With AM05, we obtain for the SnGeSeTe (0 1 0) surface (R3m, No. 160) (10.4 Å thick film) an ionization potential of 4.39 eV.
Calculations on Au₂KAsO₄ (I4̄2m, No. 121) with DFT (PBEsol) yield a density of states within about 0.4 eV of the Fermi level of 0.228 states/eV per atom.
Calculations on the Ru₃MnV₂ (1 1 0) surface (P4/mmm, No. 123) (8.5 Å thick film) with DFT (r2SCAN) (remark: not the ground state; doubtful) yield a density of states within about 0.2 eV of the Fermi level of 0.805 states/eV per atom, a spin polarisation near the Fermi level of 6.35 % and a largest spin moment on one atom of 4.172 μB.
Calculations on RuLaBa₂O₆ (R3̄, No. 148) with vdW-DF2 (remark: not the ground state) yield a largest spin moment on one atom of 1.896 μB. In the lab, RuLaBa2O6 (P-1) shows an ordered moment of 1.96 μB (powder, for Ru, neutron diffraction).